We ran r²SCAN on LiAgAl$_2$Te$_4$ [I$\bar{4}$, tetragonal] and found that its volume is 30.4 Å³/atom.
We ran PET-OMAD-S (machine-learned potential) on Au$_2$CdPbS$_2$Se$_2$ [Fmm2, orthorhombic] (remark: without LO-TO splitting) and found that its highest zone-center phonon is 293 cm-1.
We ran PBEsol on LaY$_2$Ga [P4/mmm, tetragonal] and found that its elastic constant C13 is 33.02 GPa, its elastic constant C33 is 53.54 GPa, its elastic constant C44 is 41.69 GPa, its Drude plasma energy (mean over directions) is 3.673 eV, its Drude plasma energy (in the basal plane) is 3.878 eV and its Drude plasma energy (along c) is 3.224 eV.
When Ru$_7$Cu [Fm$\bar{3}$m, cubic] is calculated with PET-OMat-S (machine-learned potential), the shear modulus (Hill average) is 141.2 GPa, the Young's modulus (Hill average) is 360.6 GPa, the elastic constant C11 is 407.3 GPa, the elastic constant C12 is 201.1 GPa, the elastic constant C44 is 174.2 GPa and the Poisson's ratio (Hill average) is 0.277.
When AgPS [Pnma] is calculated with HSE06, the computed band gap is 0.95 eV.
We ran PBEsol on Zr$_2$MoC$_2$N [P$\bar{3}$m1, trigonal] and found that its bulk modulus is 280 GPa.
When Nb$_2$Ni [I4/mcm, tetragonal] is calculated with r²SCAN, the formation energy is -0.17 eV/atom.
We ran MACE-MPA-0 (machine-learned potential) on KTbS$_2$ [R$\bar{3}$m, rhombohedral] and found that its volume is 26.5 Å³/atom. Measurements on KTbS2 (R-3m) find a volume of 25.94 Å³/atom (295 K, diffraction).